DFT results

r2SCAN gives Ti₂NiB₃ (R3̄m, rhombohedral) a magnetization M of 0.00 μB/atom. r2SCAN+rVV10 predicts that Ag3Ga2P3 (C2/m) has a magnetization M of 0.00 μB/atom. r2SCAN gives GaHf3N5 (P21/m) a magnetization M of 0.00 μB/atom. r2SCAN gives ScAlTiO5 (P21/c) a magnetization M of 0.00 μB/atom. r2SCAN+rVV10 predicts that RuRhInSb₄ (P2₁/c, monoclinic) has a magnetization M of 0.00 μB/atom. r2SCAN+rVV10 gives Ag₂BiGeO₅ (Cc, monoclinic) a magnetization M of 0.00 μB/atom. r2SCAN+rVV10 predicts that Nd₂Pd₃Sb₄ (P4̄m2, tetragonal) (remark: 4f moments left out) has a magnetization M of 0.00 μB/atom. r2SCAN gives CoPd₅ (P4/mmm, tetragonal) a magnetization M of 0.60 μB/atom. r2SCAN gives LaYGa2O6 (I-4) a magnetization M of 0.00 μB/atom. r2SCAN gives MgTa₂Mn (P4/mmm, tetragonal) a magnetization M of 0.00 μB/atom. r2SCAN predicts that Y₂Mn₃S₃Cl₆ (R3̄c, rhombohedral) (remark: the magnetic order is undecided) has a magnetization M of 0.00 μB/atom. PBEsol predicts that Co4GeSi (Pbam) has a magnetization M of 0.25 μB/atom. r2SCAN+rVV10 predicts that ZnFeAl₂Te₆ (P2, monoclinic) has a magnetization M of 0.01 μB/atom. HSE06 gives Sr₃ScInSb₄ (Pmn2₁, orthorhombic) a magnetization M of 0.00 μB/atom. r2SCAN+rVV10 gives RbLiMnTe₂ (I4̄m2, tetragonal) a magnetization M of 0.00 μB/atom. r2SCAN+rVV10 gives TiCu3P2 (P2/m) a magnetization M of 0.00 μB/atom. r2SCAN predicts that Ba₃Ti₂VN₆ (P4/nmm, tetragonal) has a magnetization M of 0.00 μB/atom. r2SCAN+rVV10 predicts that Ag2MnSe3S (Pmn21) (remark: the magnetic order is undecided) has a magnetization M of 0.00 μB/atom. r2SCAN gives YTi₄N₅ (P6₃/mmc, hexagonal) a magnetization M of 0.00 μB/atom. r2SCAN+U gives LiCuNi3O8 (R-3m) a magnetization M of 0.00 μB/atom. r2SCAN+U predicts that NiAlBO₄ (Pnma, orthorhombic) has a magnetization M of 0.00 μB/atom. r2SCAN+U predicts that CaNiMoO₆ (P312, trigonal) has a magnetization M of 0.00 μB/atom. r2SCAN gives Ti₂Ge (P6₃/mmc, hexagonal) a magnetization M of 0.00 μB/atom. r2SCAN+rVV10 predicts that Sr₆Pb₂NF (P4/mmm, tetragonal) has a magnetization M of 0.00 μB/atom. r2SCAN gives ZrGe₂N₄ (P2₁/m, monoclinic) a magnetization M of 0.00 μB/atom. LDA gives ordered In₀.₅Ga₀.₅Te (I4/mcm, tetragonal) a magnetization M of 0.00 μB/atom. r2SCAN+rVV10 predicts that CaY₂Po₄ (P2/c, monoclinic) has a magnetization M of 0.00 μB/atom. r2SCAN gives FeNi (Pmma, orthorhombic) a magnetization M of 1.80 μB/atom. As measured, FeNi (alloy, Fm-3m) has a saturation moment per atom of 1.64 μB (magnetic induction). r2SCAN+U+rVV10 predicts that Cu3FeRh4O9 (P-6m2) (remark: the magnetic order is undecided) has a magnetization M of 0.00 μB/atom. r2SCAN+U predicts that Mn₂FeRuO₆ (R3, rhombohedral) has a magnetization M of 0.20 μB/atom. r2SCAN+rVV10 predicts that HfSnWSe₆ (P1, triclinic) has a magnetization M of 0.00 μB/atom. r2SCAN gives PdHfO4 (P21/c) a magnetization M of 0.00 μB/atom.